We ran SevenNet-l3i5 (machine-learned potential) on Lu2NO (Imma) and found that its shear sound speed (polycrystalline) is 2.794 km/s and its elastic Debye temperature θD is 394.3 K.
When aluminum niobate (#18) is calculated with vdW-DF-cx (remark: without LO-TO splitting), the highest-frequency Γ mode without LO–TO splitting is 826 cm-1.
When C₈H₆BrN₃O₂ (#2) (at a pressure of 1 GPa) is calculated with rVV10, the atomic volume is 10.1 Å³/atom. Experimentally, C8H6BrN3O2 (P-1) at ambient pressure has a volume of 11.27 Å³/atom (298 K, diffraction).
When Fe₅GaAl₂ (#131) is calculated with PET-OMat-S (machine-learned potential), the bulk modulus is 90 GPa.
We ran WC on NbWAgCu (Pmm2) and found that its mean density of states in a window of roughly ±0.2 eV centred on EF is 0.711 states/eV per atom and its mean Fermi speed is 4.168 10⁵ m/s.
When HfPtSi (P-62m) is calculated with DFT (PBEsol), the G_VRH is 90.96 GPa, the modulus of elasticity (Hill average) is 237.8 GPa, the C11 is 318.6 GPa, the C12 is 154.7 GPa, the C13 is 148.4 GPa and the C33 is 310.0 GPa.
We ran DFT (PBEsol) on Ge₃Si₂C (#156) (sheared by +1.5% between the [112̄0] and [0001] axes) and found that its mean density of states in a window of roughly ±0.2 eV centred on EF is 0.139 states/eV per atom, its strain energy is 0.654 meV per atom and its shear stress component is 0.779 GPa.
When Zn₂InAl₃O₈ (#8) is calculated with DFT (PBEsol), the calculated energy band gap is 2.14 eV.
We ran MS-PBEl on NaKIn2O2 (Cm) (remark: doubtful: the gap is so narrow that the bands may be inverted) and found that its orientationally averaged effective hole mass (harmonic average) is 0.786 m₀.
When Ni4AgSe8 (F-43m) (+0.8% uniaxial strain along [111]) is calculated with PET-OMAD-S (machine-learned potential), the atomic volume is 19.6 Å³/atom.
When HfRu₂Cu (#123) is calculated with DFT (PBEsol), the atomic volume is 14.3 Å³/atom.
We ran MACE-MPA-0 (machine-learned potential) on Ru₃GaGe₂ (#191) and found that its atomic volume is 16.9 Å³/atom.
When ScGe₂SbTe₅ (#156) ((0001)-plane biaxial strain: +1%) is calculated with r2SCAN+rVV10, the strain energy is 1.568 meV per atom and the mean biaxial stress (tension positive) is 0.886 GPa.
We ran r2SCAN meta-GGA on Sc₃VN₄ (#13) and found that its mean density of states in a window of roughly ±0.4 eV centred on EF is 0.284 states/eV per atom and its highest spin moment of any atom is 1.441 Bohr magnetons.
When C₁₆H₈S₃ (#19) is calculated with rVV10 (remark: doubtful: the cell isn't fully relaxed), the orientationally averaged effective hole mass (harmonic average) is 4.216 m₀.
When Au4Cu4Ge (I4/mmm) is calculated with MACE-MPA-0 (machine-learned potential), the bulk modulus is 118 GPa.
We ran HSE06 hybrid DFT on Ta₇W (#166) and found that its mean density of states in a window of roughly ±0.2 eV centred on EF is 0.862 states/eV per atom.
When rock salt aluminum nitride (+0.75% [001] uniaxial strain) is calculated with DFT (PBEsol), the atomic volume is 8.3 Å³/atom. When unstrained AlN (P63mc) is measured, the volume is 10.43 Å³/atom (diffraction).
We ran r2SCAN meta-GGA on Y2AuPd3 (P4mm) (+1.5% uniaxial strain along [100]) and found that its calculated energy band gap is 0.00 eV.
We ran MACE-MPA-0 (machine-learned potential) on PdCuSn₆ (#148) (remark: without LO-TO splitting) and found that its highest-frequency Γ mode without LO–TO splitting is 178 cm-1.
We ran r2SCAN meta-GGA on Hf₃Zr₃N₂ (#155) (at a pressure of 6 GPa) and found that its unit cell dimension a is 5.537 Å, its c is 15.45 Å, its density is 10.16 g cm⁻³, its average nearest-neighbor distance is 2.219 Å, its shortest Hf–neighbor distance in the first coordination shell is 2.199 Å and its longest Hf bond length in the first coordination shell is 2.199 Å.
We ran r2SCAN+rVV10 on MnGeO3 (R32) (remark: not the ground state) and found that its ΔHf is -1.87 eV atom⁻¹.
We ran PET-OMAD-S (machine-learned potential) on InAlPSb (#115) (using the GaAlPSb cell parameters) and found that its bulk modulus is 92 GPa.
When Rb2CuNiCl6 (P-3m1) is calculated with HSE12s, the total magnetic moment per atom is 0.30 μ_B/atom.
When PtSeS (#6) (Pm chemical order, 50% hetero-pairs) is calculated with rev-vdW-DF2, the relative energy taking the P2/m atomic ordering with 67% unlike-species pairs as zero is 4.499 meV per atom.
We ran LAK on CsRbV₂N₄ (#216) (remark: doubtful: it includes the strain energy of another functional's geometry) and found that its ΔHf is -0.97 eV atom⁻¹.
We ran r2SCAN meta-GGA on Lu2O2Cl5 (Cmmm) and found that its calculated energy band gap is 0.00 eV.
We ran DFT-LDA on Rb3Nb2S11 (C2/c) (on the lattice of K3Nb2S11) (remark: doubtful: the differences between the cells may be largely numerical noise or rounding) and found that its electron band mass is 4.37 m₀.
We ran HSEsol on BaPd₂Sb₂ (#139) (+1.2% [100] uniaxial strain) and found that its calculated energy band gap is 0.00 eV.
When HfZrSnO₆ (#107) is calculated with DFT (PBEsol), the orientationally averaged effective hole mass (harmonic average) is 0.886 m₀.
We ran r2SCAN meta-GGA on Mg₂Cd₃ZnO₆ (#10) (-1.5% [010] uniaxial strain) and found that its electron band mass is 0.21 m₀.
When Hf₂Zr₂NbS₁₀ (#156) is calculated with OFR2, the mean density of states in a window of roughly ±0.4 eV centred on EF is 0.206 states/eV per atom.